First-principles data

## Ti2PtS6 (space group C2/m), at 6 GPa
HSE06+D3(BJ) results
volume per atom: 16.7 Å³/atom

## InGaAsSb (space group P4/mmm), at 1.5 GPa
r2SCAN results
volume per atom: 23.1 Å³/atom

## Pt2Te2Se3S5 (space group P1)
r2SCAN+rVV10 results
volume per atom: 22.9 Å³/atom

## FePt2Rh (space group I-4m2)
PBEsol results
volume per atom: 13.9 Å³/atom

## La5RuSe4 (space group I4/m)
PET-OMat-S (machine-learned potential) results
volume per atom: 28.5 Å³/atom

## C10H10F6IN2P (space group C2/m)
r2SCAN+rVV10+SOC results
volume per atom: 11.6 Å³/atom
lab value: volume 12.15 Å³/atom (100 K, diffraction)

## C16H4I4Sb4 (space group P-1), at 1.5 GPa
r2SCAN+D3(BJ) results
volume per atom: 17.2 Å³/atom

## SnGeSe2 (space group P21/c)
rev-vdW-DF2 results
volume per atom: 25.4 Å³/atom

## MgHgSeTe (space group Pmm2)
PBEsol results
volume per atom: 30.6 Å³/atom

## Ti3FeO6 (space group Cmc2_1)
r2SCAN results
volume per atom: 9.7 Å³/atom

## USn (space group P63/mmc)
optB86b-vdW results
volume per atom: 28.4 Å³/atom

## KLiSn4Cl10 (space group I422), at 4.5 GPa
PBEsol results
volume per atom: 21.8 Å³/atom